First-principles data

SOGGA11 gives TiCoPtAl in I$\bar{4}$m2 a volume of 14.1 Å³ per atom.
EAM (force field) gives Fe5Ni6Al in Immm (+1.5% uniaxial strain along [001]) a volume of 11.7 Å³ per atom.
MACE-MPA-0 (machine-learned potential) gives Ba3SrO4 in Cmmm a volume of 20.8 Å³ per atom.
r2SCAN predicts that ordered In$_{0.75}$Ga$_{0.25}$As$_{0.25}$Sb$_{0.75}$ in R3m has a volume of 32.0 Å³ per atom.
PBEsol predicts that hexagonal WO$_3$ in P6/mmm (biaxial ε$_∥$ = -1%, (11$\bar{2}$0) plane) has a volume of 14.8 Å³ per atom. In the lab, unstrained WO3 (P6/mmm) shows a volume of 14.99 Å³/atom (diffraction).
PBEsol gives Ag$_3$Ir$_2$Co$_5$ in P3m1 a volume of 13.1 Å³ per atom.
r2SCAN predicts that CoGe$_2$ in I4/mcm has a volume of 13.7 Å³ per atom.
PET-OMAD-S+D3(BJ) (machine-learned potential) gives C$_4$H$_3$Cl$_2$NS in P2$_1$/c (under an applied pressure of 3 GPa) a volume of 11.5 Å³ per atom. When C4H3Cl2NS (P21/c) at ambient pressure is measured, the volume is 15.05 Å³/atom (293 K, diffraction).
EAM (force field) predicts that Fe7Ni3 in C2/m (+1% uniaxial strain along [001]) has a volume of 10.6 Å³ per atom.
PET-OMAD-S (machine-learned potential) predicts that ordered CdGe$_{0.5}$Si$_{0.5}$N$_2$ in I$\bar{4}$ has a volume of 12.4 Å³ per atom.
r2SCAN predicts that Zn3CdGa2N2O4 in P1 (+0.75% uniaxial strain along [100]) has a volume of 12.4 Å³ per atom.
r2SCAN gives W$_4$Mo$_3$ in R$\bar{3}$m (biaxial ε$_∥$ = -1.2%, (0001) plane) a volume of 15.6 Å³ per atom.